Computed values

ZrNbW$_4$Cr$_2$N$_4$ (#107), ε = +2.4% along [001], all other strain components zero / OFR2 / density of states within about 0.4 eV of the Fermi level: 0.383 states/eV per atom
H$_2$MgF$_4$ (#12) / r2SCAN+D3(BJ) / volume: 8.8 Å³ per atom
A15 W, +1% uniaxial deformation along [111] / r2SCAN meta-GGA (remark: doubtful: the average over energy may be far from the value at the Fermi level itself, and can even change the other way) / density of states within about 0.2 eV of the Fermi level: 0.325 states/eV per atom
Nb$_2$TaMo$_6$ (#12), -3% uniaxial deformation along [100] / r2SCAN meta-GGA / lattice constant a: 12.77 Å / lattice constant b: 4.546 Å / lattice constant c: 5.362 Å / density: 10.73 g/cm³ / mean distance to the nearest neighbour: 2.673 Å / shortest distance from Mo to its first shell of neighbours: 2.668 Å
InBP$_2$ (#156) / r2SCAN meta-GGA / volume: 18.1 Å³ per atom
Mn$_5$Fe$_2$Ni$_7$ (#123), +3.6% (001) biaxial strain, out-of-plane dimension fixed / DFT (PBEsol) / density of states within about 0.4 eV of the Fermi level: 0.858 states/eV per atom / spin polarisation near the Fermi level: -43.95 % / largest spin moment on one atom: 3.572 μB / energy relative to the unstrained cell: 33.66 meV/atom / mean in-plane stress, positive in tension: 11.95 GPa
NaNbS$_2$ (#187) / DFT (PBEsol) / volume: 17.6 Å³ per atom [experiment: NaNbS2 (P63/mmc): volume = 17.81 Å³/atom (diffraction)]
Cr$_4$CP$_3$ (#5) / r2SCAN meta-GGA / lattice constant a: 8.196 Å / lattice constant b: 7.842 Å / lattice constant c: 5.881 Å / density: 5.899 g/cm³ / mean distance to the nearest neighbour: 2.099 Å / β of the conventional cell: 111.2 °